BaPd3P [P4/nmm] / r2SCAN / density: 8.22 g/cc / energy relative to competing phases: 32 meV atom⁻¹ / cohesion energy: 4.35 eV/atom / total density of states (TDOS) at E_F: 0.49 per eV per atom
ScAu2In [Fm-3m] / r2SCAN / ΔE_f: -0.7 eV/atom
NiZn3 [I4/mmm] / r2SCAN / density: 8.42 g/cc / cohesion energy: 2.44 eV/atom / total density of states (TDOS) at E_F: 0.26 per eV per atom
Rb2SnP2 [Ibam] / r2SCAN / calculated electronic band gap: 1.6 eV
BaLu2S4 [P2/m] / r2SCAN / volume per atom: 28 Å³ per atom [measured: BaLu2S4 (Pnma): volume 24.44 Å³/atom (293 K, diffraction)]
Rb3H2(OH) [P2/m] / r2SCAN+rVV10 / ΔE_f: -0.8 eV/atom
LiSi8 [Cm] / r2SCAN / volume per atom: 18 Å³ per atom
Rb2NiTe2 [Immm] / r2SCAN (remark: without LO-TO splitting) / maximum zone-center phonon frequency (no LO-TO splitting): 233 1/cm
Li6SiSb [P4/mmm] / r2SCAN / ΔE_f: -0.5 eV/atom
ZrGaAl2 [I4/mmm] / r2SCAN / intrinsic resistivity at 300 K: 11 μΩ cm
CuTe (copper monotelluride) [Cmcm] / r2SCAN / density: 6.47 g/cc / cohesion energy: 3.14 eV/atom / total density of states (TDOS) at E_F: 0.31 per eV per atom [measured: CuTe (Pmmn): cohesive energy 578 kJ/mol (heats of formation); CuTe (orthorhombic, Pmmn): density 7.09 g/cm³ (298 K)]
CrRh2Zn [Fm-3m] / PBE / maximum magnetic moment on an individual atom: 2.32 μB / magnetic polarization J: 0.00 T / magnitude of the spin polarisation P at the Fermi energy: 0.0 % / FM stabilisation energy against the most favourable competing order: -60 meV per magnetic atom
Pb2(PF6)F3 [P321] / HSE06 / calculated E_g^dir: 6.94 eV
KPt7(CN)15 [C2] / r2SCAN / net magnetization: 0.0 μ_B/atom
L10 PdHg / r2SCAN / intrinsic resistivity at 300 K: 4 μΩ cm
NaBrO2 (sodium bromite) [C2/c] / r2SCAN / high-frequency relative permittivity: 3.12 / frequency of the lowest Γ-point optical mode: 67 1/cm / highest Γ-point phonon frequency including LO–TO splitting: 739 1/cm
Y2WOs3Al8 [Cmcm] / a learned potential, at 300 K with vibrations, on a structure that the potential relaxed and DFT didn't / finite-temperature volume V at 300 K (MLIP, vibrations included): 16.94 Å³ per atom
Li3B2 [R-3m] / r2SCAN+rVV10 / volume per atom: 13 Å³ per atom
KLiZnS2 [I-4m2] / evGW0 from r2SCAN / minimum direct band gap (evGW0): 4.68 eV
AgNbMoO6 [P21], gap: HSE06 / the Bethe-Salpeter equation (on r2SCAN's bands, from HSE06's gap) / optical gap (first bright exciton, based on the HSE06 fundamental gap): 3.20 eV
ordered Sc0.5Ga0.5N [P3m1] / r2SCAN+rVV10 / average electron effective mass: 0.62 m_e
Sr2BiTaO6 [P21/c] / r2SCAN / density: 7.47 g/cc / energy relative to competing phases: 31 meV atom⁻¹ / cohesion energy: 5.86 eV/atom
TlIn(OH)4 [C2] / PBEsol / net magnetization: 0.0 μ_B/atom
CdHf2N3 [R-3m] / r2SCAN+rVV10 / net magnetization: 0.0 μ_B/atom
Rb2Lu2HfO6 [C2/m] / r2SCAN+rVV10 / calculated E_g^dir: 4.29 eV
Rb5Na7Lu4F24 [P2] / r2SCAN, of the electrons alone, at long wavelengths / index of refraction (n): 1.423 / double refraction: 0.003
Ca2N (dicalcium nitride) [P63/mmc] / r2SCAN+rVV10 / net magnetization: 0.0 μ_B/atom
TaSeS [R3m] / r2SCAN / volume per atom: 22 Å³ per atom
Sr2HgWO6 [C2/m] / r2SCAN / density: 7.69 g/cc / energy relative to competing phases: 89 meV atom⁻¹ / cohesion energy: 5.29 eV/atom
BiAsO4 [I41/a] / HSE06 / calculated electronic band gap: 4.4 eV
KGeI3 (potassium germanium iodide) [Pnma] / r2SCAN / high-frequency relative permittivity: 5.46
AcH2 [Fm-3m] / isotropic Eliashberg theory in PBEsol / superconducting T_c within the isotropic approximation to Eliashberg theory: 0.0 K